- D03 Fe3Ga: r²SCAN+rVV10 net magnetic moment 1.92 μB per atom
- TmZn2 (space group Imma): LDA net magnetic moment 0.43 μB per atom
- MnFe5 (space group P2/m): r2SCAN (remark: doubtful: the cell isn't fully relaxed) net magnetic moment 2.74 μB per atom
- MnGa2Se4 (space group I-42m): HSE06 net magnetic moment 0.00 μB per atom
- Nd2AuZnSi2 (space group P-6m2), at 6 GPa: LDA (VWN) net magnetic moment 1.17 μB per atom
- Co2Al3 (space group I4/mmm): rSCAN net magnetic moment 0.23 μB per atom
- Fe8Co2AlSn (space group I4/mmm): PBEsol net magnetic moment 1.58 μB per atom
- Er3InN (space group Pm-3m): HISS net magnetic moment 1.85 μB per atom
- VFeCoGe (space group F-43m), on the lattice of VFeCoSi: r²SCAN-L net magnetic moment 0.50 μB per atom [measured: unstrained VFeCoGe (alloy, Im-3m): saturation moment per atom 0.4481 μB (100 K, magnetization isotherm to 3 T)]
- Ca2Pd2CoNiP4 (space group C222): HISS net magnetic moment 0.19 μB per atom
- GdSF (space group P4/nmm): HSE06 net magnetic moment 2.33 μB per atom
- NaFeI4 (space group I-4): PBEsol+U net magnetic moment 0.00 μB per atom
- SrTiGe (space group P4/nmm), in the unit cell of SrMnGe: PBEsol net magnetic moment 0.23 μB per atom
- LuScTi4Co6 (space group I4/mmm): rMS-RPBEl net magnetic moment 0.36 μB per atom
- BaMn2Sb2 (space group I4/mmm), +1% uniaxial strain along [100]: vdW-DF-C09 (remark: not the ground state) net magnetic moment 1.43 μB per atom
- L12-ordered Ni3Co, ε_biax = +2.4% in the (001) plane: LDA net magnetic moment 0.87 μB per atom [measured: unstrained Co0.25Ni0.75 (alloy, Fm-3m): saturation moment per atom 0.89 μB]